DFT results

Q: What does revPBE+D3(BJ) give for a neutral As vacancy (V_As) (site 3 of 6) in InGa2Al3As6 [Pm] (24-site supercell) (remark: doubtful: the moment doesn't fit the electron count, so bands are partly filled on this k-mesh)?
A: The theoretical electronic gap between occupied and empty levels is 0.000 eV.

Task: estimate the HSE06 result for ordered MgS0.6Te0.4 [I-4m2].
Answer: theoretical band-gap energy 2.78 eV

Task: estimate the PBEsol result for MoRu [P-6m2].
Answer: unit cell dimension a 2.740 angstrom, length of lattice vector c 4.404 angstrom, density 11.43 g/cm^3, average nearest-neighbor distance ⟨d_NN⟩ 2.711 angstrom and minimum distance between any two atoms 2.711 angstrom

Task: estimate the PBEsol result for the (010) face of BaZnF4 [Cmc21] (21.8 Å thick film).
Answer: conduction band minimum below the vacuum level 2.63 eV

Task: estimate the PBEsol result for a Sb substitutional on S (Sb_S) in rocksalt CdS [Fm-3m] (1/16 substitution).
Answer: unit cell dimension a 5.431 angstrom, doped-site bond distance d_avg, averaged over the 6 nearest neighbours 2.830 angstrom and relative change in volume per atom 2.231 %

Q: What does PBEsol give for HgGaAlTe4 [C2]?
A: The effective mass of electrons is 0.12 m_e.

Q: What does rev-vdW-DF2 give for WS2 [P63/mmc]?
A: The theoretical band-gap energy is 0.87 eV.
When it is measured, the band gap is 1.4 eV (indirect, bulk).

Task: estimate the r2SCAN result for a neutral C interstitial in Zr2InC MAX phase [P63/mmc] (32-atom cell).
Answer: DOS near E_F (about ±0.4 eV) 0.374 states/eV per atom

Task: estimate the PBE+D3(BJ) result for the (0001) face of hcp K (3.9 Å thick film).
Answer: DOS near E_F (about ±0.2 eV) 0.768 states/eV per atom

Task: estimate the r2SCAN result for NaYS2 [R-3m].
Answer: unit cell dimension a 3.975 angstrom, length of lattice vector c 19.86 angstrom, density 3.225 g/cm^3, average nearest-neighbor distance ⟨d_NN⟩ 2.790 angstrom and mean separation ⟨d⟩ between sulfur and its 6 closest neighbors 2.832 angstrom
When it is measured, a = 3.968, c = 19.89 Å (α-NaFeO2 type, X-ray diffraction).

Q: What does PBEsol give for the (10-11) surface of Al [R-3m] (5.8 Å film)?
A: The theoretical band-gap energy is 0.00 eV.
In experiments on bulk Al (Fm-3m), the band gap is 0 eV (a metal, no gap).

Task: estimate the PBEsol result for a Pt substitutional on Pd (Pt_Pd) in vacancy-ordered double perovskite Cs2PdI6 (1/4 substitution).
Answer: unit cell dimension a 11.20 angstrom, doped-site bond distance d_avg, averaged over the 6 nearest neighbours 2.676 angstrom and relative change in volume per atom 1.289 %

Task: estimate the PET-MAD-S 1.6 (machine-learned potential) result for altaite (PbTe).
Answer: volume per atom 35.1 Å^3/atom
When PbTe (Fm-3m) is measured, the volume is 33.60 Å³/atom (diffraction).

Task: estimate the PBE result for InSb7 [Im-3m].
Answer: DOS near E_F (about ±0.4 eV) 0.595 states/eV per atom and highest zone-center phonon frequency of the computed cell 90.12 cm-1

Task: estimate the PBEsol result for an In substitutional on Sn (In_Sn) in SnGeSiN4 [Cc] (1/4 substitution).
Answer: theoretical largest E_g near the Fermi energy 1.440 eV and theoretical electronic gap between occupied and empty levels 0.000 eV

Q: What does LDA give for Si5GeN8 [Pm] (remark: doubtful: it includes the strain energy of another functional's geometry)?
A: The mixing enthalpy with respect to P63/m Si3N4 and P63/m Ge3N4 is 9.589 meV atom⁻¹.